Computed values

CrMoNi6 in Pmm2, 1 + 1 superlattice by DFT-PBEsol -> net spin moment 0.20 μB/atom
C1 Ge3 Pb1 Si2 Sn1 in #6, periodic 2/2 multilayer by DFT-r2SCAN -> average distance between Sn and its 2 nearest neighbours 2.472 Å, average distance between Pb and its 2 nearest neighbours 2.587 Å
BiSbTe3, sheet, two layers, parallel, Te over a deeper Te by PBEsol+D3(BJ) (remark: doubtful) -> electron affinity (EA) 4.43 eV
boron antimonide, 2D sheet, parallel bilayer, Sb-on-B stacking by DFT-HSE06 (remark: doubtful) -> ionization potential (IP) 4.90 eV
As2 Ga1 Sc1 in #160 by DFT-PBE -> harmonic mean of the directional hole effective masses 0.288 m_0
Fe2 Sb1 Se1 in #187 by MACE-MPA-0 (machine-learned potential) -> G_VRH 38.77 GPa, E_VRH 99.41 GPa, C11 112.8 GPa, C12 47.74 GPa, C13 59.94 GPa, C33 127.8 GPa
Co2 Mg2 N1 in #123 by DFT-PBE (remark: not the ground state) -> formation energy from the elements -0.02 eV atom⁻¹
rutile GeO2 in P42/mnm by GLLB-SC -> calculated VBM–CBM gap 2.95 eV [expt.: band gap = 4.68 eV (rutile, 10 K, optical absorption)]
tantalum(IV) selenide, 2D sheet, bilayer, parallel stacking, Se over Se by DFT (LDA) -> workfunction 5.67 eV
W6ReMo in P2/m, 2 + 2 superlattice by DFT-PBEsol -> calculated VBM–CBM gap 0.00 eV
Ni2Pd2SiGe3 in Pm, 2 + 2 superlattice by PET-OMat-S (machine-learned potential) -> formation energy from the elements -0.38 eV atom⁻¹
S2 Se2 Sn1 V1 in #10, periodic 2/2 multilayer by DFT-r2SCAN -> net spin moment 0.18 μB/atom
Al2 In1 N3 in #44 by PBEsol+D3(BJ) (remark: doubtful) -> harmonic mean of the directional hole effective masses 1.322 m_0
C1 Hg1 Mn6 N1 Zn1 in #99, periodic 1/1 multilayer by DFT-PBE (remark: doubtful) -> net spin moment 1.51 μB/atom
Ge4 La1 Y1 in #191, periodic 2/2 multilayer by DFT-PBEsol -> V/N 22.1 A^3/atom
Cd2 Cl1 P1 in #156 by DFT-PBE -> formation energy from the elements -0.40 eV atom⁻¹